HfNi₃O₁₄Y₄ (R-3m, rhombohedral) | r²SCAN+U | bulk modulus: 202 GPa
Ag3PS4 (I-42m) | r²SCAN+rVV10 | volume per atom: 21 Å3/atom [experimental value: Ag3PS4 (Pmn21): volume = 21.32 Å³/atom (diffraction)]
BeO₃Si (Aem2, orthorhombic) | DFT-r2SCAN | modulus of rigidity: 68 GPa | Young's modulus of elasticity: 164 GPa
Mg₄S₅Zn (P3m1, trigonal) | DFT-HSE06 | formation energy from the elements: -1.4 eV/atom